We ran r²SCAN on CaTlInBr4 (Cm) and found that its ⟨ε_∞⟩ is 3.831 and its static refractive index n(0) averaged over directions is 1.957.

We ran r²SCAN on Lu₂S₃ (No. 148) and found that its volume is 24.5 Å³ per atom.

We ran r²SCAN+D3(BJ)-ATM on KNaNb₂O₆ (No. 160) and found that its formation energy per atom is -2.77 eV/atom.

When D022 MoNi₃ is calculated with GGA-PBEsol, the elastic Debye temperature θ_D is 489.9 K.

When Ti₃RhMnCo (No. 139) is calculated with PBEsol+SOC, the electronic density of states near the Fermi level (within about 0.4 eV) is 0.768 states/eV per atom, the maximum local spin moment is 0.592 μ_B and the maximum on-site orbital magnetic moment (absolute value) is 0.024 μ_B.

We ran GGA-PBEsol on Y₂OH₄ (No. 166) and found that its elastic Debye temperature θ_D is 575.5 K.

We ran r²SCAN+D3(BJ) on MgBr2 (P63mc) and found that its volumetric mass density is 3.864 g/cm3, its avg. NN distance r_NN is 2.664 angstrom, its lattice parameter a is 3.819 angstrom, its length of lattice vector c is 12.53 angstrom and its average Br-site bond length (3 nearest neighbors) is 2.664 angstrom. In experiments on MgBr2 (P-3m1), the density is 3720 kg/m³ (298 K).

When TaMoN (P4/nmm) is calculated with HSE, the volume is 12.2 Å³ per atom. As measured, it has a volume of 12.34 Å³/atom (diffraction).

We ran HSE12+SOC on CaAgGa2Si (Imm2) and found that its computed band gap is 0.00 eV.

When Ca₂AlAsO₆ (No. 225) is calculated with GGA-PBEsol, the volume is 10.1 Å³ per atom.

When In₂Al₂PAs₃ (No. 8) (cell parameters taken from Ga₂Al₂PAs₃) is calculated with N12-SX, the computed direct band gap is 1.806 eV.

When Ba₂Pd₂SiGe₅ (No. 38) ([010]–[100] shear strain: +2.4%) is calculated with HSE, the electronic density of states near the Fermi level (within about 0.2 eV) is 0.307 states/eV per atom, the energy difference ΔE with respect to the unstrained lattice is 0.684 meV per atom and the shear stress τ is 0.538 GPa.

We ran GGA-PBEsol on BaSrZn₂SiGa (No. 156) and found that its elastic Debye temperature θ_D is 250.6 K.

When In₄Se₅S (No. 8) (+2.4% [010] uniaxial strain, lateral dimensions fixed) is calculated with r²SCAN+D3(BJ), the avg. NN distance r_NN is 2.608 angstrom, the shortest center-to-vertex distance in the Se coordination polyhedron is 2.624 angstrom and the maximum distance from Se to its first-shell neighbors is 2.837 angstrom.

When HgSiSe (No. 31) is calculated with SevenNet-0+D3(BJ) (machine-learned potential) (remark: doubtful: it relaxed to a cell whose proportions differ from the given one's by over 8%), the maximum zone-centre phonon frequency ω_max of the modelled cell is 310.6 cm^-1.

We ran r²SCAN on Ca₄N₂ClI (No. 166) (biaxially strained by +1.2% in the (11-20) plane) (remark: without LO-TO splitting) and found that its maximum zone-center phonon frequency (no LO-TO splitting) is 487 cm^-1.

When MgIn₂ZnF₆ (No. 225) is calculated with HSE, the computed direct band gap is 3.617 eV.

We ran r²SCAN on Pd₃Ga (No. 221) and found that its electronic density of states near the Fermi level (within about 0.2 eV) is 0.839 states/eV per atom and its mean Fermi speed is 3.450 10⁵ m/s.

When B2 CoGa (No. 221) ((111) in-plane biaxial strain of +3%, no out-of-plane cell relaxation) is calculated with MACE-MPA-0 (machine-learned potential), the energy difference ΔE with respect to the unstrained lattice is 25.01 meV per atom and the avg. in-plane stress (+ = tension) is 10.13 GPa.

We ran r²SCAN on K₃Ag₃As₂ (No. 166) and found that its volumetric mass density is 4.440 g/cm3, its avg. NN distance r_NN is 2.900 angstrom, its lattice parameter a is 5.972 angstrom, its length of lattice vector c is 21.46 angstrom and its average distance d_avg from As to the 3 nearest atoms is 2.557 angstrom. Experiment gives it a = 5.99, c = 21.35 Å (diffraction).

When HfTiNi2Ge4 (P4mm) is calculated with PET-OMat-S (machine-learned potential), the volume is 15.4 Å³ per atom.

When In₄Se₃S (No. 160) is calculated with r²SCAN, the m_h* (harmonic average over directions) is 0.260 m₀.

We ran LDA on NiAs-type BaO (P63/mmc) and found that its volume is 19.6 Å³ per atom.

We ran DD-r²SCANH on ScInAl₂N₄ (No. 10) and found that its computed band gap is 3.21 eV.

We ran GGA-PBEsol on ScZrIn (I4mm) and found that its volumetric mass density is 6.276 g/cm3, its avg. NN distance r_NN is 3.089 angstrom, its lattice parameter a is 3.282 angstrom, its length of lattice vector c is 12.34 angstrom and its average In-site bond length (12 nearest neighbors) is 3.154 angstrom.

We ran GW (G₀W₀@HSE06) on Zn₃STe₂ (No. 44) and found that its computed band gap is 2.51 eV.

We ran PET-MAD-S 1.6 (machine-learned potential) on Cs₄AuHCl₂ (No. 10) (uniaxially strained by +1.5% along [010]) and found that its energy difference ΔE with respect to the unstrained lattice is 0.368 meV per atom and its uniaxial stress (tension positive) is 0.190 GPa.

When Na2In3Cl5 (C2/m) is calculated with PET-MAD-S 1.6 (machine-learned potential), the volume is 27.4 Å³ per atom.

We ran HSE06+D3(BJ) on TaSe₂ (No. 166) (biaxially strained by +2% in the (0001) plane) and found that its computed band gap is 0.00 eV. In experiments on unstrained TaSe2 (2H, P63/mmc), the band gap is 0 eV (a metal, no gap).

We ran r²SCAN on WSi (No. 129) and found that its volume is 14.0 Å³ per atom.

When Hf₂SnSe₆ (No. 164) (biaxially strained by +0.5% in the (0001) plane) is calculated with HSE06+D3, the frequency of the lowest Γ-point optical mode (negative values denote imaginary frequencies) is 13.96 cm^-1.

We ran r²SCAN on La4Hf3ZrGe4 (C2/m) and found that its formation energy per atom is -0.68 eV/atom.